Q: What does r²SCAN+rVV10 give for ordered Ge0.25Si0.75O2 (space group Immm) (remark: doubtful: it includes the strain energy of another functional's geometry)?
A: The formation energy is -2.71 eV per atom.

Q: What does PBE0@PBE give for AlB2N3 (space group Cmc21)?
A: The calculated minimum direct energy gap is 6.549 eV.

Q: What does PBE give for HfMo3N4 (space group P2/m)?
A: The formation energy is -0.66 eV per atom.

Task: estimate the r²SCAN result for OsAs2 (space group Pnnm) (constrained to the FeAs2 lattice).
Answer: G_VRH 169.7 GPa, VRH-averaged elastic modulus E 432.1 GPa, ν (Hill average) 0.273, polycrystalline P-wave velocity 6.582 km s⁻¹ and polycrystalline transverse sound velocity 3.677 km s⁻¹

Q: What does PBE give for NbP (space group P63/mmc) (starting from the wurtzite structure) (remark: doubtful: it includes the strain energy of another functional's geometry)?
A: The E − E(Pnma) is 316.5 meV atom⁻¹.

Task: estimate the PBEsol result for NaRbO (space group P4/nmm) (3 GPa).
Answer: cell parameter a 4.320 Å, unit-cell edge length c 6.309 Å, ρ 3.511 g cm⁻³, average nearest-neighbour interatomic distance 2.305 Å, distance from sodium to the closest atom in its first coordination shell 2.118 Å and longest Na bond length in the first coordination shell 2.118 Å

Task: estimate the optB86b-vdW result for Mo3NbAs4 (space group Pm).
Answer: average DOS within approximately ±0.2 eV of the Fermi level 0.583 states/eV per atom

Task: estimate the PBEsol result for AgCdPO4 (space group Cmcm).
Answer: hole conductivity effective mass (directional harmonic mean) 1.469 mₑ

Task: estimate the PBE result for NiAgIn4 (space group I422) (-0.5% biaxial strain in the (001) plane).
Answer: strain component in the direction normal to (001) 0.631 %

Q: What does r²SCAN give for GaInNi2O5 (space group P63/mmc)?
A: The maximum site-projected spin moment is 1.630 μB.

Task: estimate the PBEsol result for Te-I (remark: doubtful).
Answer: G_VRH 23.90 GPa, VRH-averaged elastic modulus E 58.95 GPa, elastic constant C11 54.36 GPa, elastic constant C12 13.00 GPa, elastic constant C13 33.91 GPa and elastic constant C33 89.74 GPa
When it is measured, the shear modulus is 16 GPa (trigonal), the Young's modulus is 43 GPa (trigonal), the C11 is 32.8 GPa (trigonal, adiabatic), the C12 is 9 GPa (single crystal, 293 K, ultrasonic), the C13 is 25.7 GPa (trigonal, single crystal, 298 K) and the C33 is 72.2 GPa (trigonal, adiabatic).

Q: What does PBE+U give for Sn6Gd6Mg17C (space group Fm-3m)?
A: The maximum site-projected spin moment is 6.980 μB.

Task: estimate the MACE-MPA-0 (machine-learned potential) result for Ga5AlN5P (space group P3m1) (+1.5% shear strain between [1-100] and [11-20]).
Answer: energy relative to the unstrained structure 0.668 meV atom⁻¹ and shear stress 1.126 GPa

Q: What does PBE give for GeSi2O6 (space group C222)?
A: The cell parameter a is 5.168 Å, the b is 9.104 Å, the unit-cell edge length c is 5.698 Å, the ρ is 2.785 g cm⁻³ and the average nearest-neighbour interatomic distance is 1.637 Å.

Task: estimate the PBEsol result for MoW2TaN4 (space group P3m1) (+2.4% (0001) biaxial strain).
Answer: cell parameter a 3.040 Å, unit-cell edge length c 12.22 Å, ρ 11.90 g cm⁻³, average nearest-neighbour interatomic distance 1.967 Å, distance from tungsten to the closest atom in its first coordination shell 1.950 Å and longest W bond length in the first coordination shell 2.088 Å

Task: estimate the LDA result for Al2Co (space group Cmmm) (10 GPa).
Answer: cell parameter a 4.030 Å, b 11.98 Å, unit-cell edge length c 2.875 Å, ρ 5.403 g cm⁻³, average nearest-neighbour interatomic distance 2.409 Å and distance from cobalt to the closest atom in its first coordination shell 2.392 Å

Task: estimate the PBEsol result for ZrHf2SiO8 (space group I-4m2) (constrained to the Hf2TiSiO8 lattice).
Answer: calculated minimum direct energy gap 4.532 eV

Q: What does SevenNet-0 (machine-learned potential) give for NbSi6C7 (space group R3m) (remark: without LO-TO splitting)?
A: The top zone-centre optical mode is 837 cm^-1.

Task: estimate the r²SCAN+D3(BJ) result for demicheleite-(Cl) (BiSCl) (space group Pnma) (-1% biaxial strain in the (001) plane).
Answer: cell parameter a 7.731 Å, b 3.948 Å, unit-cell edge length c 10.09 Å, ρ 5.963 g cm⁻³, average nearest-neighbour interatomic distance 2.717 Å and distance from chlorine to the closest atom in its first coordination shell 2.912 Å
In the lab, BiSCl (Pnma) shows a = 7.7, b = 4, c = 9.87 Å (diffraction, on the paper's own axes). In the lab, unstrained BiSCl (Pnma) shows a density of 6.04 g/cm³ (298 K, X-ray).

Task: estimate the PBEsol result for ordered In4Ge0.5Si0.5O8 (space group P-1) (6 GPa).
Answer: cell parameter a 6.309 Å, b 6.455 Å, unit-cell edge length c 8.255 Å, ρ 6.624 g cm⁻³, average nearest-neighbour interatomic distance 1.960 Å and distance from oxygen to the closest atom in its first coordination shell 1.741 Å

Q: What does PBEsol give for Ru2Sr3O5Br2 (space group I4/mmm)?
A: The cell parameter a is 3.963 Å, the unit-cell edge length c is 25.60 Å, the ρ is 5.822 g cm⁻³ and the average nearest-neighbour interatomic distance is 2.333 Å.

Task: estimate the PBE result for RuCo11 (space group Pmm2) (-3% biaxial strain in the (001) plane, other dimensions held).
Answer: magnetic moment 1.34 μB per atom

Q: What does WC give for Sn2Cr4CN (space group P-3m1)?
A: The volume per atom is 12.7 Å³/atom.

Q: What does PET-OMAD-S (machine-learned potential) give for ordered Al0.75In0.25N (space group Pm-3m)?
A: The volume per atom is 9.6 Å³/atom.

Task: estimate the optB86b-vdW result for Sn2PbSSe2 (space group P-3m1) (-3.6% (11-20) biaxial strain).
Answer: energy relative to the unstrained structure 23.96 meV atom⁻¹ and half-trace of the in-plane stress tensor (compression negative) -4.107 GPa

Task: estimate the PET-OMat-S (machine-learned potential) result for GeSc2TeS3 (space group Imm2) (+3.6% (001) biaxial strain).
Answer: volume per atom 24.5 Å³/atom

Q: What does PBEsol give for TiSiC2 (space group P63mc)?
A: The elastic constant C33 is 243.7 GPa, the elastic constant C44 is 54.45 GPa and the hole conductivity effective mass (directional harmonic mean) is 0.694 mₑ.

Task: estimate the LDA result for NaAgCl2 (space group R-3m).
Answer: volume per atom 20.2 Å³/atom

Task: estimate the PBE+U result for SnCuF6 (space group R-3).
Answer: magnetic moment 0.12 μB per atom

Task: estimate the PBE result for Al2ScLaO6 (space group R32).
Answer: electron effective mass m* 2.12 mₑ

Task: estimate the TPSS result for Si4GeCSn2 (space group Cm) (+1.5% biaxial strain in the (001) plane).
Answer: average DOS within approximately ±0.2 eV of the Fermi level 0.115 states/eV per atom, energy relative to the unstrained structure 4.255 meV atom⁻¹ and half-trace of the in-plane stress tensor (compression negative) 2.127 GPa

Q: What does LDA give for Ge3Ti5C5Sn3 (space group P3m1) (remark: doubtful: it includes the strain energy of another functional's geometry)?
A: The formation energy is 0.34 eV per atom.